{"formula": "NbNiCo₄", "sg": "No. 216", "xc": "HSE06", "magnetic moment [μB per atom]": 1.1}
{"formula": "KIrTe2", "sg": "P63/mmc", "xc": "RPA@r2SCAN", "enthalpy of formation [eV per atom]": -0.6}
{"formula": "hexagonal dilithium peroxide", "xc": "PBEsol", "volume per atom [Å³ per atom]": 8, "experiment": "volume 8.37 Å³/atom (diffraction)"}
{"formula": "AlCu", "sg": "No. 141", "xc": "r2SCAN", "phonon contribution to the basal-plane electrical resistivity at 300 K [μΩ-cm]": 6.372, "phonon-induced electrical resistivity in the c direction at 300 K [μΩ-cm]": 7.983, "λep": 0.339, "electron MFP at 300 K [nm]": 12.85, "experiment": "AlCu (C2/m): resistivity 11.4 μΩ cm, resistivity 8.7 μΩ cm (295 K)"}